graphite (C) (P63/mmc): calculated and measured properties

### C13
| source | value | notes |
|---|---|---|
| r²SCAN+rVV10 | -4.6 GPa | calculated |
| rev-vdW-DF2 | -4.2 GPa | calculated |
| GFN1-xTB (tight binding) | 2.32 GPa | calculated |
| optB88-vdW | -13.05 GPa | calculated |
| LDA | -2.68 GPa | calculated |
| experiment | 15 GPa | graphite, 298 K, highly ordered pyrolytic graphite, in air |
| experiment | 0 GPa | graphite, single crystal, inelastic x-ray scattering |

### C11
| source | value | notes |
|---|---|---|
| r²SCAN+rVV10 | 1106 GPa | calculated |
| rev-vdW-DF2 | 1060 GPa | calculated |
| LDA | 1088 GPa | calculated |
| GFN1-xTB (tight binding) | 1167 GPa | calculated |
| optB88-vdW | 1033 GPa | calculated |
| experiment | 1060 GPa | graphite, single crystal, 293 K |
| experiment | 1109 GPa | graphite |

### Poisson's ratio
| source | value | notes |
|---|---|---|
| rev-vdW-DF2 | 0.207 | calculated |
| GFN1-xTB (tight binding) | 0.246 | calculated |
| rVV10 | 0.206 | calculated |
| r²SCAN+rVV10 | 0.21 | calculated |
| optB88-vdW | 0.211 | calculated |
| LDA | 0.201 | calculated |
| experiment | 0.31 | graphite, polycrystal, 298 K, isotropic graphite, extrapolated to zero porosity |